Calculated properties

We ran WC on cubic GaAgC4N4 (P-43m) and found that its V/N is 23.0 A^3/atom.

When orthorhombic Sn2Ca (Cmcm) is calculated with DFT (LDA), the lowest zone-centre optic mode frequency (negative when imaginary) is 39.19 cm^-1.

We ran rVV10 on L12 Ag3Au (Pm-3m) (remark: without LO-TO splitting) and found that its highest Γ-point phonon frequency is 154 cm^-1.

We ran DFT (LDA) on tetragonal Zn2NaKP2 (P4mm) and found that its lowest zone-centre optic mode frequency (negative when imaginary) is 100.2 cm^-1.

When cubic RhMoNb2 (Fm-3m) is calculated with DFT (r2SCAN), the V/N is 16.3 A^3/atom.

When monoclinic Al2Ag2Mg (C2/m) (biaxial ε_∥ = +2.4%, (001) plane) is calculated with DFT (PBEsol) (remark: doubtful), the strain energy per atom is 5.282 meV atom⁻¹.

When rhombohedral In7P2As3Sb2 (R3m) is calculated with DFT (PBEsol), the bulk modulus K is 53 GPa.

When 1T-HfS2 (P-3m1) (-1.5% uniaxial strain along [11-20]) is calculated with r²SCAN+D3(BJ), the mean ε_trans is 0.261 %.

We ran hybrid DFT (HSE06) on tetragonal ZnPt2TiLa (I-4m2) and found that its calculated electronic band gap is 0.00 eV.

When monoclinic Al2GaInN4 (C2/m) (at 4 GPa) is calculated with PBE0, the calculated lowest direct band-gap energy E_dir is 4.441 eV.

We ran DFT (r2SCAN) on B2 CoZr (Pm-3m) (remark: not the ground state) and found that its near-Fermi-level density of states (DOS, window half-width ≈ 0.2 eV) is 0.540 states/eV per atom, its average electron speed at the Fermi level is 5.314 10⁵ m/s, its degree of spin polarisation around E_F is 57.36 % and its highest spin magnetic moment among all atomic sites is 1.479 μB.

We ran DFT (PBEsol) on YSbSe (I4/mmm) and found that its E_f is -1.36 eV/atom.

We ran DFT (r2SCAN) on Zr2CoIr3In2 (C222) (+2% biaxial strain in the (010) plane) (remark: without LO-TO splitting) and found that its highest Γ-point phonon frequency is 240 cm^-1.

When orthorhombic Pd2V2Hf (Cmcm) is calculated with DFT (r2SCAN), the average distance d_avg from Hf to the 8 nearest atoms is 2.695 Å.

When trigonal silver aluminium telluride (P3m1) is calculated with WC, the V/N is 26.1 A^3/atom. Experiment gives AgAlTe2 (I-42d) a volume of 29.31 Å³/atom (diffraction).

When rhombohedral ZnNaSH (R-3m) is calculated with DFT (r2SCAN) (remark: without LO-TO splitting), the highest Γ-point phonon frequency is 1666 cm^-1.

We ran DFT (PBEsol) on orthorhombic Cu2TiPt (Cmmm) and found that its lowest zone-centre optic mode frequency (negative when imaginary) is 97.63 cm^-1.

We ran DFT (r2SCAN) on orthorhombic GaMgPO (Pca21) and found that its V/N is 16.0 A^3/atom.

When triclinic AlPS2Se2 (P1) is calculated with RPA@r²SCAN, the E_f is -0.64 eV/atom.

We ran DFT (r2SCAN) on monoclinic Zn3Hg3Se3STe2 (Cm) and found that its E_f is -0.46 eV/atom.

We ran r²SCAN+SOC on IrAuSn4 (P4/mmm) and found that its E_f is -0.17 eV/atom.

We ran vdW-DF2 on tetragonal W3Ti2Ta (P4/mmm) and found that its near-Fermi-level density of states (DOS, window half-width ≈ 0.2 eV) is 1.471 states/eV per atom.

When rutile stannic oxide (P42/mnm) (ε_[001] = -3%, uniaxial) is calculated with MACE-MPA-0 (machine-learned potential) (remark: without LO-TO splitting), the highest Γ-point phonon frequency is 713 cm^-1. In experiments on unstrained SnO2 (rutile, P42/mnm), the highest zone-centre phonon is 782 cm⁻¹ (single crystal, B2g, Raman active).

When InPd5As (P4/mmm) is calculated with DFT (r2SCAN), the E_f is -0.54 eV/atom.

When Ca4LaB3O10 (Cm) (at 10 GPa) is calculated with DFT (r2SCAN), the static dielectric constant κ is 9.7. Experiment gives Ca4LaB3O10 (Cm) at ambient pressure a static permittivity of 14.3 (along b, free permittivity ε22).

When trigonal Ga5InPSb5 (P3m1) is calculated with PET-MAD-S 1.6 (machine-learned potential), the isotropic average of the lattice thermal conductivity tensor at room temperature is 10.01 W/mK, the κ_L (⊥ c, 300 K) is 11.28 W/mK, the κ_ph ∥ c at room temperature is 7.465 W/mK and the lattice thermal conductivity (κ_xx + κ_yy + κ_zz)/3 at room temperature with one isotope per element is 10.13 W/mK.

When CsLiCdTe2 (I-4m2) is calculated with DFT (PBEsol) (remark: without LO-TO splitting), the highest Γ-point phonon frequency is 273 cm^-1.

When monoclinic ZrSSe (C2/m) is calculated with r²SCAN+rVV10, the E_f is -1.71 eV/atom.

We ran hybrid DFT (HSE06) on hexagonal Ga2Ti6P (P-62m) and found that its calculated electronic band gap is 0.00 eV.

We ran AM05 on tetragonal Sc2CuAgSe4 (I-42m) (ε_[001] = +1.5%, uniaxial) and found that its strain energy per atom is 0.373 meV atom⁻¹ and its uniaxial stress (+ tensile, − compressive) is 0.342 GPa.

We ran DFT (r2SCAN) on rhombohedral Cu2Pt3 (R-3m) (at 8 GPa) and found that its lowest zone-centre optic mode frequency (negative when imaginary) is 48.92 cm^-1.

When rhombohedral Al5PBi2Sb2 (R3m) (biaxial ε_∥ = +0.8%, (0001) plane) is calculated with PET-OMat-S (machine-learned potential), the strain energy per atom is 1.274 meV atom⁻¹ and the mean in-plane stress σ_∥ (positive = tensile) is 0.837 GPa.